r2SCAN meta-GGA predicts that rock-salt zinc(II) oxide (space group No. 225) has a V/N of 9.7 Å3/atom. Experiment gives ZnO (P63mc) a volume of 11.90 Å³/atom (293 K, diffraction).

DFT (PBEsol) predicts that Hf4PdPt3Ge4 (space group No. 215) has a V/N of 18.9 Å3/atom.

r2SCAN meta-GGA predicts that Ca2AlGaNb2O10 (space group No. 5) has a V/N of 12.8 Å3/atom.

r2SCAN meta-GGA predicts that Zn6S5Te (space group No. 156) has a V/N of 21.0 Å3/atom.

HISS gives Al5P3AsSb (space group No. 160) a V/N of 22.4 Å3/atom.

EAM (force field) predicts that WMo5 (space group No. 164) has a V/N of 15.7 Å3/atom.

PET-MAD-S 1.6 (machine-learned potential) gives MgZnS2 (space group No. 156) a V/N of 21.1 Å3/atom.

HISS gives silicon phosphide (space group No. 107) a V/N of 15.6 Å3/atom. In experiments on SiP (Cmc21), the volume is 20.64 Å³/atom (293 K, diffraction).